Computed values

Al₂PSb (R3m, rhombohedral) | PBEsol | lattice parameter along the a axis: 4.106 angstrom | unit-cell parameter c: 20.24 angstrom | crystallographic density D_x: 3.485 g/cm³ | average nearest-neighbor distance ⟨d_NN⟩: 2.450 angstrom | shortest nearest-neighbor distance: 2.372 angstrom
TiO₂-II (Pbcn, orthorhombic) | PBEsol | lattice parameter along the a axis: 4.539 angstrom | b-axis length: 5.498 angstrom | unit-cell parameter c: 4.882 angstrom | crystallographic density D_x: 4.353 g/cm³ | average nearest-neighbor distance ⟨d_NN⟩: 1.869 angstrom | shortest nearest-neighbor distance: 1.869 angstrom [expt.: a = 4.531, b = 5.501, c = 4.906 Å (powder, on the paper's own axes), density 4.37 g/cm³ (srilankite)]
GeSi5N8 (Pm), S substituting for N (site 6 of 8), 1 in 24 | r2SCAN | lattice parameter along the a axis: 7.758 angstrom | b-axis length: 2.993 angstrom | unit-cell parameter c: 7.668 angstrom | mean distance between the dopant and its 3 nearest neighbours: 2.147 angstrom | change in cell volume per atom: 2.575 %
LiH₂OBr (Cmcm, orthorhombic), Se replacing Br (SeBr), substituted fraction x = 1/8 | PBEsol | lattice parameter along the a axis: 8.169 angstrom | b-axis length: 7.819 angstrom | unit-cell parameter c: 7.689 angstrom | mean distance between the dopant and its 2 nearest neighbours: 2.276 angstrom | change in cell volume per atom: -0.043 %